First-principles data

HSE06@PBE run on Mg2SnS3 [P-3m1], (10-10) surface, 6.6 Å film finished: calculated smallest direct gap = 3.070 eV
HSE06 run on 2H-SnS2 [P-3m1], sheet, 4 layers finished: calculated smallest direct gap = 2.511 eV; vs observed: bulk SnS2 (P-3m1): smallest direct gap = 2.88 eV (optical measurement)
LDA run on ordered GeAs₀.₅P₀.₅ [Cm, monoclinic] finished: calculated smallest direct gap = 0.283 eV
PBE run on BaHgO₂ [R3̄m, rhombohedral] finished: calculated smallest direct gap = 2.850 eV
PBE run on CdZnS2 [P63mc], (10-10) surface, 10.4 Å film finished: calculated smallest direct gap = 1.226 eV
r2SCAN+rVV10 run on ordered Sn₀.₅Ge₀.₅Se [Pmc2₁, orthorhombic] finished: calculated smallest direct gap = 1.146 eV
HSE06@PBE run on SnBeS₂ [Cm, monoclinic], 2D sheet, 2 ML finished: calculated smallest direct gap = 3.220 eV
HSE06@PBE run on PbSb2O6-type CaSb2O6 [P-31m], (11-20) surface, 7.9 Å film finished: calculated smallest direct gap = 3.433 eV